DFT results

As measured, unstrained Ag (Fm-3m) has a resistivity of 1.6 μΩ cm (bulk) and an electron–phonon coupling constant of 0.1 (empirical, from tunnelling, Tc and specific heat). As measured, unstrained Ag (cubic, Fm-3m) has a resistivity of 1.59 μΩ cm (293 K). With r2SCAN, we obtain for elemental silver (+1.5% biaxial strain parallel to (001)) a phonon contribution to the basal-plane electrical resistivity at 300 K of 1.848 μΩ cm, an e-ph resistivity at 300 K (I ∥ c) of 1.835 μΩ cm, an electron-phonon mass enhancement parameter λ of 0.145 and an electronic MFP λe (T = 300 K) of 47.78 nm.
When unstrained CdTe (F-43m) is measured, the electron mass is 0.096 m_e. With r2SCAN, we obtain for cadmium(II) telluride ((001) plane strained biaxially by +2.4%, remaining dimensions unchanged) a me* of 0.08 mₑ.